Computed values

| crystal | space group | system | functional | remark | result | expt. |
|---|---|---|---|---|---|---|
| Al2Ga2Sr | P-3m1, #164 | - | PBEsol | - | electron-phonon resistivity at 300 K 26.4 uOhm cm | - |
| CNNb4Si2 | P-3m1, #164 | - | PBEsol | - | bulk modulus B 223 GPa | - |
| Sc4Se3S | Pm-3m | - | optB88-vdW | doubtful: it includes the strain energy of another functional's geometry | ΔHf -1.81 eV per atom | - |
| InAl2P2Sb | P3m1 | - | PET-OMAD-S (machine-learned potential) | without LO-TO splitting | highest Γ-point phonon frequency 408 cm-1 | - |
| rock-salt KBr | Fm-3m | - | PBEsol | - | V/N 35.2 Å³/atom | volume = 35.69 Å³/atom (diffraction) |
| As2Ta | I4/mmm, #139 | - | WC | - | density of states within about 0.2 eV of the Fermi energy 0.440 states/eV per atom; mean Fermi speed 8.997 10⁵ m/s | - |
| Ti2TaWN2 | P4mm | - | revPBE | - | V/N 12.6 Å³/atom | - |
| CuZn | P63/mmc, #194 | - | PET-MAD-S 1.6 (machine-learned potential) | - | Hill shear modulus 51.22 GPa; Young's modulus E in the Hill approximation 133.8 GPa; elastic stiffness c11 168.6 GPa; elastic stiffness c12 93.39 GPa; elastic stiffness c13 70.28 GPa; elastic stiffness c33 232.3 GPa | CuZn (Pm-3m): shear modulus = 36.9 GPa (298 K, Hill average of single-crystal elastic constants, ultrasonic); CuZn (bcc): Young's modulus = 98.067 GPa (polycrystal) |
| antifluorite Na2S | Fm-3m | +3% biaxial strain in the (110) plane | PW91 | - | V/N 24.5 Å³/atom | unstrained Na2S (Fm-3m): volume = 23.39 Å³/atom (diffraction) |
| HfSnTe4 | I-4, #82 | - | r2SCAN+rVV10 | doubtful: it includes the strain energy of another functional's geometry | ΔHf -0.33 eV per atom | - |
| B2 ZrRu | Pm-3m | - | PBEsol | - | elastic stiffness c44 68.27 GPa; ν_VRH 0.313; longitudinal sound velocity vl (polycrystalline) 5.755 km s⁻¹; polycrystalline shear wave velocity 3.002 km s⁻¹; θD from elastic constants 389.8 K | - |
| CGe2Si | P-4m2, #115 | +3% biaxial strain in the (001) plane | r2SCAN+rVV10 | - | V/N 17.1 Å³/atom | - |
| Al2GaN4Sc | P4mm, #99 | -1% uniaxial strain along [001] | PBEsol | - | bulk modulus B 235 GPa | - |
| beta-GaN | - | - | PBEsol | without LO-TO splitting | highest Γ-point phonon frequency 534 cm-1 | highest zone-centre phonon = 552 cm⁻¹ |
| BInN2 | P-4m2, #115 | - | PET-OMat-S (machine-learned potential) | doubtful | direction-averaged lattice contribution to the thermal conductivity at 300 K 22.68 W/(m·K); lattice contribution to the thermal conductivity normal to the c axis at 300 K 23.96 W/(m·K); c-axis κ_lat at 300 K 20.14 W/(m·K); average κL at 300 K (isotopically pure) 22.81 W/(m·K) | - |
| Al4CuRh | I422, #97 | - | PBEsol | - | D_calc 5.108 g/cm³; mean nearest-neighbour (NN) spacing 2.537 Å; a-axis length 5.984 Å; c lattice constant 4.981 Å; mean bond length between the Rh site and its 10 nearest neighbours 2.546 Å | - |